| Formula | Symmetry | System | Functional | Remark | Result | measured |
|---|---|---|---|---|---|---|
| wurtzite InSb | P63mc | - | PET-OMat-S (machine-learned potential) | - | frequency of the lowest Γ-point optical mode (negative values denote imaginary frequencies) 31.42 1/cm | - |
| CdI6Pb2 | P3m1 | - | DFT-LDA | - | frequency of the lowest Γ-point optical mode (negative values denote imaginary frequencies) 13.61 1/cm | - |
| HfO4Sn | Cmmm | - | GGA-PBEsol | - | frequency of the lowest Γ-point optical mode (negative values denote imaginary frequencies) 119.2 1/cm; mean high-frequency relative permittivity 4.522; direction-averaged n(0) 2.127 | - |
| N2ScY | C2/m | under uniaxial strain of -0.8% in the [100] direction | SevenNet-0 (machine-learned potential) | - | frequency of the lowest Γ-point optical mode (negative values denote imaginary frequencies) 145.1 1/cm | - |
| InN4Sc2Y | P4/mmm | - | SevenNet-0 (machine-learned potential) | - | frequency of the lowest Γ-point optical mode (negative values denote imaginary frequencies) 123.5 1/cm | - |
| half-Heusler FeSbTa | F-43m | - | WC | - | frequency of the lowest Γ-point optical mode (negative values denote imaginary frequencies) 183.1 1/cm | - |
| YSc3P4 | R-3m | - | PET-OMAD-S (machine-learned potential) | - | frequency of the lowest Γ-point optical mode (negative values denote imaginary frequencies) 111.5 1/cm | - |
| GeHfN2 | P4/mmm | - | PET-MAD-S 1.6 (machine-learned potential) | - | frequency of the lowest Γ-point optical mode (negative values denote imaginary frequencies) -227.6 1/cm | - |
| NaSb | Fd-3m | - | PET-OMat-S (machine-learned potential) | - | frequency of the lowest Γ-point optical mode (negative values denote imaginary frequencies) -109.0 1/cm | - |
| GaInSSe | - | 2D form | GGA-PBE | - | frequency of the lowest Γ-point optical mode (negative values denote imaginary frequencies) 47.62 1/cm | - |
| GePTe2Ti | - | 2D form, biaxially strained in plane by -1% | PET-OMat-S (machine-learned potential) | - | frequency of the lowest Γ-point optical mode (negative values denote imaginary frequencies) 22.29 1/cm | - |
| AlIrRh2 | P4/mmm | - | PET-OMat-S (machine-learned potential) | - | frequency of the lowest Γ-point optical mode (negative values denote imaginary frequencies) 114.4 1/cm | - |
| Ga3Al3P5As | P3m1 | - | MACE-MPA-0 (machine-learned potential) | - | frequency of the lowest Γ-point optical mode (negative values denote imaginary frequencies) 47.98 1/cm | - |
| CsNaO12Os4 | I-4m2 | - | SevenNet-0 (machine-learned potential) | doubtful | frequency of the lowest Γ-point optical mode (negative values denote imaginary frequencies) -78.98 1/cm | - |
| AsGaIn3N3 | P3m1 | -1% (11-20) biaxial strain | GFN1-xTB (tight binding) | - | frequency of the lowest Γ-point optical mode (negative values denote imaginary frequencies) 20.19 1/cm | - |
| BiFe2LaO6 | R3 | - | PET-OMat-S (machine-learned potential) | - | frequency of the lowest Γ-point optical mode (negative values denote imaginary frequencies) 91.69 1/cm | - |
| Br3CsV | P63/mmc | +3% (10-10) biaxial strain | r²SCAN | not the ground state | frequency of the lowest Γ-point optical mode (negative values denote imaginary frequencies) 21.54 1/cm | - |
| SSeW | - | 2D form, biaxially strained in plane by -2% | GGA-PBEsol | - | frequency of the lowest Γ-point optical mode (negative values denote imaginary frequencies) 204.0 1/cm | - |
| α-GeTe | - | -0.8% (11-20) biaxial strain | DFT-LDA | - | frequency of the lowest Γ-point optical mode (negative values denote imaginary frequencies) 81.05 1/cm | - |
| hcp Ir | - | -1% (0001) biaxial strain | r²SCAN | - | frequency of the lowest Γ-point optical mode (negative values denote imaginary frequencies) 123.0 1/cm | - |
| NaMgF3 | Pnma | +2.25% biaxial strain in the (001) plane | r²SCAN | - | frequency of the lowest Γ-point optical mode (negative values denote imaginary frequencies) 97.62 1/cm; mean high-frequency relative permittivity 1.895; direction-averaged n(0) 1.377 | unstrained NaMgF3 (Pnma): refractive index = 1.364 (at 589 nm, 298 K, mean refractive index in sodium light) |
| Mo3TaW2 | Pm | - | EAM (force field) | - | frequency of the lowest Γ-point optical mode (negative values denote imaginary frequencies) 97.39 1/cm | - |
| Ge7Pb | Amm2 | - | rev-vdW-DF2 | - | frequency of the lowest Γ-point optical mode (negative values denote imaginary frequencies) 24.56 1/cm | - |
| beta-BiI | C2/m | - | rVV10 | - | frequency of the lowest Γ-point optical mode (negative values denote imaginary frequencies) 21.43 1/cm | - |
| AlInN2 | P3m1 | +2% strain along the [0001] axis, no transverse cell relaxation | PET-OMat-S (machine-learned potential) | - | frequency of the lowest Γ-point optical mode (negative values denote imaginary frequencies) 146.3 1/cm | - |
| Ge5Si3 | Pmm2 | - | r²SCAN | - | frequency of the lowest Γ-point optical mode (negative values denote imaginary frequencies) 87.40 1/cm | - |
| SiC | P-6m2 | - | GGA-PBE | - | frequency of the lowest Γ-point optical mode (negative values denote imaginary frequencies) 172.6 1/cm; mean high-frequency relative permittivity 8.644 | SiC (phase not stated): electronic permittivity = 6.7 (table mostly at 300 K) |
| Ni3AuInBi | P3m1 | - | PET-OMat-S (machine-learned potential) | - | frequency of the lowest Γ-point optical mode (negative values denote imaginary frequencies) 43.12 1/cm | - |
| As3Ga3InSb | Amm2 | sheared by +3% between the [010] and [100] axes | GGA-PBEsol | - | frequency of the lowest Γ-point optical mode (negative values denote imaginary frequencies) 43.51 1/cm | - |
| Co2MoRh | P3m1 | - | SevenNet-0 (machine-learned potential) | - | frequency of the lowest Γ-point optical mode (negative values denote imaginary frequencies) 52.37 1/cm | - |
| FRb | P63/mmc | - | WC | - | frequency of the lowest Γ-point optical mode (negative values denote imaginary frequencies) 59.13 1/cm | - |
| GeO4Sn | - | 2D form, uniaxial Δa/a0 = -0.8%, with a the shortest lattice vector | rigid-ion Morse (force field) | - | frequency of the lowest Γ-point optical mode (negative values denote imaginary frequencies) 125.5 1/cm | - |